First-principles data

hexagonal NbSSe [#187], Bi_Nb center (next to 6 S), 1 out of 8 by PBE+D3(BJ) → lattice constant a 3.436 Å, lattice constant c 12.17 Å, mean distance from the doped site to its 6 nearest neighbours 2.708 Å, change in volume per atom 4.324 %
rhombohedral MgZn₂O₃ [#146] by DFT-PBEsol → lattice constant a 5.631 Å, lattice constant c 15.52 Å, density 4.747 g/cm³, mean distance to the nearest neighbour 1.970 Å, mean distance from Mg to its 4 nearest neighbours 1.971 Å
SrFe2As2, (101) film, about 8 Å thick by DFT-PBE (remark: doubtful) → lattice constant a 3.973 Å, lattice constant b 12.32 Å, mean distance to the nearest neighbour 2.462 Å, height between the outermost atoms 5.763 Å
monoclinic Hf₂TiS₆ [#12] by PBE+D3(BJ) → lattice constant a 12.90 Å, lattice constant b 3.528 Å, lattice constant c 8.331 Å
B2 CoFe by DFT-PBE → lattice constant a 2.841 Å, density 8.308 g/cm³, mean distance to the nearest neighbour 2.461 Å, shortest distance between two atoms 2.461 Å [experimental value: a = 2.856 Å (wairauite), density = 8.2 g/cm³ (wairauite)]
monoclinic ordered ZnGe₀.₅Si₀.₅N₂ [#4] by DFT-r2SCAN → lattice constant a 5.346 Å, lattice constant b 5.101 Å, lattice constant c 6.350 Å, density 5.515 g/cm³, mean distance to the nearest neighbour 1.840 Å, β of the conventional cell 90.26 °
SnSi3Ge4 [P-43m], Mg substituting for Sn, 1 in 4 by DFT-PBEsol → lattice constant a 5.673 Å, mean distance from the doped site to its 4 nearest neighbours 2.551 Å, change in volume per atom -0.160 %
rhombohedral ScAlAs₂ [#166], Zn_Al center, 1 out of 7 by DFT-PBE → lattice constant a 3.822 Å, lattice constant c 18.74 Å, mean distance from the doped site to its 6 nearest neighbours 2.716 Å, change in volume per atom 0.331 %
trigonal ordered Mg₀.₅Zn₀.₅O [#156] by DFT-r2SCAN → lattice constant a 2.998 Å, lattice constant c 14.65 Å
D019 WCo₃ by DFT-PBE → lattice constant a 5.106 Å, lattice constant c 4.093 Å, density 12.96 g/cm³, mean distance to the nearest neighbour 2.497 Å, shortest distance between two atoms 2.481 Å [experimental value: a = 5.13 Å (hP8)]
orthorhombic ordered Mg₀.₈Zn₀.₂O [#71] by DFT-PBEsol → lattice constant a 2.989 Å, lattice constant b 4.221 Å, lattice constant c 14.93 Å, density 4.278 g/cm³, mean distance to the nearest neighbour 2.103 Å, shortest distance between two atoms 2.093 Å
tetragonal BaZrO₃ [#140], Cl_O center (site 1 of 2), dopant: Cl, 16.7% by DFT-PBE → lattice constant a 6.011 Å, lattice constant c 9.293 Å, mean distance from the doped site to its 2 nearest neighbours 2.602 Å, change in volume per atom 10.42 %
Ruddlesden–Popper Sr₃V₂O₇ [#139], N_O center (site 3 of 3), dopant: N, 14.3% by DFT-PBEsol → lattice constant a 3.812 Å, lattice constant c 20.12 Å, mean distance from the doped site to its 2 nearest neighbours 1.855 Å, change in volume per atom 0.522 %
2H-MoS₂ [#194], Fe_Mo center, 1 out of 8 by rVV10 → lattice constant a 3.215 Å, lattice constant c 12.35 Å, mean distance from the doped site to its 6 nearest neighbours 2.365 Å, change in volume per atom -0.565 %
tetragonal SrPbGe₂O₆ [#123] by DFT-PBEsol → lattice constant a 5.413 Å, lattice constant c 3.833 Å, density 7.927 g/cm³, mean distance to the nearest neighbour 2.071 Å, mean distance from Ge to its 6 nearest neighbours 1.915 Å
Ge4STe3 [Pm], Bi substituting for Te (site 1 of 3), 16.7% Bi by DFT-PBEsol → lattice constant a 4.191 Å, lattice constant b 4.058 Å, lattice constant c 11.82 Å, mean distance from the doped site to its 6 nearest neighbours 2.982 Å, change in volume per atom 0.725 %
tetragonal PtPdSi [#119], Co_Pd center, 1 out of 8 by DFT-PBEsol → lattice constant a 3.987 Å, lattice constant c 5.637 Å, mean distance from the doped site to its 4 nearest neighbours 2.357 Å, change in volume per atom -1.464 %
SnSi5C4Ge2 [P3m1], Ga substituting for Si (site 3 of 5), 5% Ga by DFT-PBE → lattice constant a 3.426 Å, lattice constant c 17.39 Å, mean distance from the doped site to its 4 nearest neighbours 2.140 Å, change in volume per atom 0.554 %
monoclinic ordered Hf₀.₆Ti₀.₄N [#12], P_N center (site 1 of 3), 1 out of 15 by DFT-PBE → lattice constant a 10.55 Å, lattice constant b 3.192 Å, lattice constant c 7.781 Å, mean distance from the doped site to its 6 nearest neighbours 2.400 Å, change in volume per atom 3.733 %
tetragonal BaNiS₂ [#129] by DFT-PBE → lattice constant a 4.413 Å, lattice constant c 8.961 Å, density 4.952 g/cm³, mean distance to the nearest neighbour 2.523 Å, shortest distance between two atoms 2.306 Å [experimental value: a = 4.43, c = 8.893 Å (diffraction), density = 4.94 g/cm³ (tetragonal, single crystal, directly measured density)]
monoclinic ordered MoS₁.₅Se₀.₅ [#8] by PBE+D3(BJ) → lattice constant a 25.14 Å, lattice constant b 3.180 Å, lattice constant c 5.503 Å, density 5.679 g/cm³, mean distance to the nearest neighbour 2.419 Å, β of the conventional cell 102.6 °
K2NiO2 [I4/mmm], Sr substituting for K, under -1% of biaxial strain in the (001) plane, 1 in 10 by DFT-PBEsol → lattice constant a 3.879 Å, lattice constant c 12.56 Å, mean distance from the doped site to its 5 nearest neighbours 2.515 Å, change in volume per atom -1.009 %
Si2CGe [P3m1] by DFT-PBEsol → lattice constant a 3.417 Å, lattice constant c 11.82 Å
orthorhombic ScGaAlN₃ [#44] by DFT-PBE → lattice constant a 3.027 Å, lattice constant b 4.387 Å, lattice constant c 9.039 Å, density 5.082 g/cm³, mean distance to the nearest neighbour 2.085 Å, mean distance from Ga to its 6 nearest neighbours 2.159 Å
TaAsBr, 2D sheet by DFT-PBE → lattice constant a 3.494 Å, height between the outermost atoms 3.445 Å
MnFeTi2O6 [R3], Zr substituting for Ti (site 2 of 2), 1 in 8 by DFT-PBEsol (remark: not the ground state) → lattice constant a 5.106 Å, lattice constant c 13.93 Å, mean distance from the doped site to its 6 nearest neighbours 2.092 Å, change in volume per atom 1.870 %
trigonal ordered In₀.₅Ga₀.₅Se [#156] by PBE+D3(BJ) → lattice constant a 3.894 Å, lattice constant c 16.26 Å, density 5.327 g/cm³, mean distance to the nearest neighbour 2.570 Å, mean spacing of the layers 8.130 Å
rhombohedral CoAg [#166] by DFT-PBE → lattice constant a 2.716 Å, lattice constant c 13.71 Å, density 9.490 g/cm³, mean distance to the nearest neighbour 2.716 Å, shortest distance between two atoms 2.716 Å
tetragonal Pt₅Au₃ [#139], Pd_Au center (next to 4 Au and 8 Pt), 1 out of 12 by DFT-PBE → lattice constant a 5.667 Å, lattice constant c 8.140 Å, mean distance from the doped site to its 12 nearest neighbours 2.831 Å, change in volume per atom -0.491 %
triclinic ordered In₀.₅Ga₀.₅As₀.₂₅Sb₀.₇₅ [#1] by DFT-r2SCAN → lattice constant a 4.404 Å, lattice constant b 7.633 Å, lattice constant c 7.640 Å
tetragonal ordered PbS₀.₅Se₀.₅ [#129] by DFT-PBEsol → lattice constant a 4.245 Å, lattice constant c 12.03 Å, density 8.047 g/cm³, mean distance to the nearest neighbour 2.957 Å, shortest distance between two atoms 2.928 Å
trigonal In₂GaP₂Bi [#156], Se_P center (next to 1 Ga and 3 In), 25% Se-doped, at a (0001) biaxial strain of -1% (ordered structure's axes) by DFT-PBEsol → lattice constant a 4.213 Å, lattice constant c 10.84 Å, mean distance from the doped site to its 4 nearest neighbours 2.678 Å, change in volume per atom 3.272 %